* cubic MgGeFe4O8 (space group F-43m), ferromagnetic order: WC electronic density of states near the Fermi level (within about 0.4 eV) 0.419 states/eV per atom, degree of spin polarisation around E_F -85.53 %, max. atomic spin moment m_s 3.852 μB
* rhombohedral hafnium tin nitride (Hf3Sn3N8) (space group R-3m): DFT-PBEsol heat of formation -0.9 eV atom⁻¹
* orthorhombic TiTaSiGe (space group Pmm2), uniaxial [010] strain of +1%: PET-OMat-S (machine-learned potential) volume per atom 16 Å³/atom
* Sb2S3, 2D slab: DFT-PBEsol (remark: without LO-TO splitting) highest optical phonon frequency at Γ 290 cm^-1
* MgMn6Sn6 (space group P6/mmm), +1% biaxial strain in the (0001) plane: DFT-PBEsol electronic density of states near the Fermi level (within about 0.4 eV) 0.611 states/eV per atom, degree of spin polarisation around E_F -30.70 %, max. atomic spin moment m_s 2.303 μB, strain-induced change in total energy 2.536 meV atom⁻¹, direction-averaged in-plane stress σ_ip (positive for tension) 2.554 GPa; vs lab value: unstrained MgMn6Sn6 (P6/mmm): ordered moment = 2.32 μB (powder, for Mn, 2 K, neutron diffraction)
* La2Mn3AuSi4 (space group P-4m2), +1.5% biaxial strain in the (001) plane: DFT-r2SCAN net magnetic moment μ 0.9 Bohr magnetons per atom
* cubic zinc indium selenide (ZnIn2Se4) (space group Fd-3m), lattice parameters set to ZnIn2S4 values: DFT-PBEsol average nearest-neighbor distance 2.415 Å, ⟨d⟩ from the Se site to its 4 NNs 2.549 Å
* cubic zinc tungsten oxide (Zn6WO8) (space group Fm-3m): DFT-r2SCAN (remark: doubtful) longitudinal acoustic velocity (polycrystalline average) 5.133 km s⁻¹, polycrystalline transverse sound velocity 2.514 km s⁻¹, Debye temperature from elastic constants 379.9 K